Calculated properties

With GGA-PBE, we obtain for orthorhombic Ga1 In1 P1 Sb1 (Pmm2) ((100)-plane biaxial strain: +2.4%, cell clamped out of plane) an energy relative to the unstrained cell of 11.88 meV/atom and a mean in-plane stress, positive in tension of 2.731 GPa. Calculations on trigonal S7 Se1 Sn4 (P3m1) (-1.2% equibiaxial strain in (0001)) with PBE+D3(BJ) yield a volume of 22.6 Å³/atom. Calculations on SnSi3 (P-4m2) (on the lattice of GeSi3) with DFT-LDA (remark: doubtful) yield a density of states within about 0.2 eV of the Fermi level of 0.032 states/eV per atom. Experimentally, RbAu5 (P6/mmm) has a = 5.762, c = 4.442 Å (diffraction). Calculations on RbAu5 (P6/mmm) with r2SCAN meta-GGA yield a density of 13.44 g/cm³, a mean distance to the nearest neighbour of 2.895 Å, a lattice constant a of 5.850 Å and a mean distance from the Rb site to its 18 nearest neighbours of 3.579 Å. With GGA-PBE, we obtain for orthorhombic In5 N6 Sc1 (Pmm2) a volume of 15.8 Å³/atom. As measured, CdGa2O4 (Fd-3m) has a formation enthalpy of -324.1 kcal/mol (298 K). Calculations on spinel CdGa2O4 (Fd-3m) with RPBE yield a formation energy of -1.49 eV/atom. With PET-OMat-S (machine-learned potential), we obtain for orthorhombic Fe9 Ge1 Pt2 (Cmmm) (uniaxially strained by -0.5% along [100]) a volume of 12.7 Å³/atom. With rSCAN, we obtain for an atomically thin sheet of Mo1 Re1 S2 Se2 (ΔL/L0 = +4.5% along the in-plane direction orthogonal to a shortest lattice vector, other dimensions clamped) a density of states within about 0.2 eV of the Fermi level of 0.514 states/eV per atom. With GGA-PBE, we obtain for orthorhombic Ge1 Pt2 Si1 (Pmn21) (-0.5% equibiaxial strain in (010)) a volume of 16.1 Å³/atom. With MACE-MPA-0 (machine-learned potential), we obtain for Zr3W3C5 (Cm) a lowest optical phonon at the zone centre (negative if imaginary) of 108.0 cm⁻¹. Calculations on hexagonal Cl1 K4 P1 (P-6m2) with HSE06 hybrid DFT yield a calculated smallest direct gap of 1.181 eV. In the lab, unstrained BN (P63/mmc) shows a volume of 9.04 Å³/atom (diffraction). Calculations on h-BN (P63/mmc) (-1% equibiaxial strain in (0001)) with DFT-LDA yield a volume of 8.6 Å³/atom. With B3LYP, we obtain for tetragonal Al3 As2 Sb1 (I-4m2) a calculated smallest direct gap of 2.440 eV. Calculations on tetragonal La1 Lu1 Mg1 O4 (I4mm) with SCAN yield a volume of 12.4 Å³/atom. With r2SCAN meta-GGA, we obtain for orthorhombic Hf1 Mo1 Si4 Ti2 (Pmm2) a formation energy of -0.40 eV/atom. Calculations on trigonal Cd2 S1 Se1 (P3m1) (-3% equibiaxial strain in (0001)) with GGA-PBE yield an energy relative to the unstrained cell of 13.55 meV/atom and a mean in-plane stress, positive in tension of -2.624 GPa. With rev-vdW-DF2, we obtain for Sn3CdO4 (C2/m) a calculated band gap of 0.60 eV. With GGA-PBE, we obtain for hexagonal Br2 Cl1 In3 (P-6m2) (remark: doubtful) an electron effective mass of 0.19 m_e. With DFT-LDA, we obtain for trigonal Mo1 N2 Zr1 (P-3m1) (uniaxially strained by +1% along [1-100]) a volume of 10.8 Å³/atom. Calculations on rhombohedral Ag1 Br2 Cu1 (R-3m) with GFN1-xTB (tight binding) yield an electron effective mass of 0.41 m_e. Calculations on hexagonal Mo2 Nb1 S8 W1 (P-6m2) with DFT-LDA yield a volume of 17.3 Å³/atom. With r2SCAN meta-GGA, we obtain for LiPtAl2 (Fm-3m) a lowest optical phonon at the zone centre (negative if imaginary) of 194.9 cm⁻¹. With GGA-PBE, we obtain for In5GaN5Sb (P3m1) a volume of 18.1 Å³/atom. Calculations on tetragonal Bi1 O3 Ru1 (P4mm) with rev-vdW-DF2 yield a density of 9.261 g/cm³, a mean distance to the nearest neighbour of 2.073 Å, a lattice constant a of 4.067 Å, a lattice constant c of 3.881 Å and a mean distance from the Ru site to its 5 nearest neighbours of 2.010 Å. Calculations on cubic Co5 Cu1 S8 (F-43m) (+0.5% equibiaxial strain in (111)) with PET-OMat-S (machine-learned potential) yield an energy relative to the unstrained cell of 0.057 meV/atom and a mean in-plane stress, positive in tension of 0.565 GPa. In experiments on HgTe (F-43m), the volume is 33.50 Å³/atom (diffraction). With r2SCAN meta-GGA, we obtain for rock-salt HgTe (Fm-3m) a volume of 28.3 Å³/atom. Calculations on rhombohedral Al2 Nb1 Ru4 Ti1 (R-3m) (-0.5% equibiaxial strain in (0001)) with DFT-LDA yield a density of states within about 0.2 eV of the Fermi level of 0.545 states/eV per atom. Measurements on B2 W1 (hexagonal) find a density of 12.75 g/cm³. With GGA-PBEsol, we obtain for rhombohedral B2 W1 (R-3m) a density of 12.54 g/cm³, a mean distance to the nearest neighbour of 1.932 Å, a lattice constant a of 3.002 Å, a lattice constant c of 20.93 Å and a mean distance from the W site to its 10 nearest neighbours of 2.336 Å. As measured, unstrained O2 Si1 (P42/mnm) has an optical gap of 8.75 eV (single crystal, 290 K, optical absorption threshold). Calculations on orthorhombic O2 Si1 (Fddd) (uniaxially strained by +3.6% along [001]) with DFT-LDA yield a calculated smallest direct gap of 6.975 eV. With GGA-PBE, we obtain for tetragonal Al5 Co2 Cu3 (P4/mmm) a lowest optical phonon at the zone centre (negative if imaginary) of 79.44 cm⁻¹. Calculations on an atomically thin sheet of Bi3 Se4 with GGA-PBEsol yield a density of states within about 0.2 eV of the Fermi level of 0.338 states/eV per atom. With GGA-PBEsol, we obtain for PtNiGeSi (Pmc21) (+2% uniaxial strain along [001]) a longest distance from Pt to its first shell of neighbours of 2.906 Å and a mean transverse strain of -0.690 %.